Crystal, Space group, lab value, Method, Volume [Å³ per atom]
Cs2 F6 In1, P6_3mc, -, DFT (r2SCAN), 20.1
Ni9Pt2Cu, P4/mmm, -, DFT (r2SCAN), 11.5
Cu1 La1 S2 Se1 Sr1, Cmcm, -, r2SCAN+rVV10, 24.8
Cr3 K1 Se3, P6_3/m, -, DFT (r2SCAN), 23.1
MgPd5Pt6, Immm, -, DFT (r2SCAN), 15.1
O6 Os1 Rb1 U1, Imma, -, DFT (r2SCAN), 16.7
BaNb3O7N, Cm, -, DFT (r2SCAN), 15.1
Sc4MnPt5, P4/mmm, -, DFT (r2SCAN), 17.2
chromium orthoniobate, P2/c, -, r2SCAN+U, 10.7
Pt2 Rh3 V3, Pmmm, -, DFT (r2SCAN), 13.9
Cu2 O19 Rb2 Si8, P2_1/m, volume = 15.23 Å³/atom (diffraction), r2SCAN+U, 15.3
Rb4 Se1 Te1, P4/mmm, -, r2SCAN+rVV10, 46.4
Ac1 K1 S4 Si1, P2_1/m, -, r2SCAN+rVV10, 26.3
BaCaRh2Si2, P4mm, -, r2SCAN+rVV10, 23.6
Cd1 F6 Rb1 Sb1, P3, -, DFT (r2SCAN), 17.0
Al2 La6 N1 O1, Fm-3m, -, r2SCAN+rVV10, 25.7
B1 Cs1 Ga1 H1 O9 P2, P2_1/c, "volume = 12.50 Å³/atom (295 K, diffraction)", DFT (r2SCAN), 12.7
potassium nitrite, P2_1/c, KNO2 (Cm): volume = 18.41 Å³/atom (diffraction), DFT (r2SCAN), 17.6
C17H13NO3, P-1, -, r2SCAN+rVV10, 9.1
Cs1 Si1 Te3, Cc, -, r2SCAN+rVV10, 38.1
B1 P1 Se4, I222, -, r2SCAN+rVV10, 25.0
K5 O5 Pa1, C2/m, -, DFT (r2SCAN), 19.4
Ru2 Si2 Ta1 Zr1, Pm, -, DFT (r2SCAN), 15.2
lanthanum aluminium oxide, P-1, LaAlO3 (Pm-3m): volume = 11.11 Å³/atom (diffraction), DFT (r2SCAN), 13.9
Rb2(C6HO4Cl2)2(C6H2O4Cl2)·6H2O, P-1, -, r2SCAN+rVV10, 11.3
Co2 Cu1 Zr2, Immm, -, DFT (r2SCAN), 15.4
Ge1 Na2 Zn1, Cmcm, "volume = 23.45 Å³/atom (167 K, diffraction)", DFT (r2SCAN), 22.9
Cu1 Dy1 In1, P-62m, -, DFT (r2SCAN), 20.7
C8H24Cl2N2Si4, P2_1/c, -, r2SCAN+rVV10, 10.7
dicalcium diarsenate, P-1, -, DFT (r2SCAN), 13.0
NZP-type PbZr4(PO4)6, -, -, DFT (r2SCAN), 14.9
Co3 Pt7, C2/m, -, DFT (r2SCAN), 14.2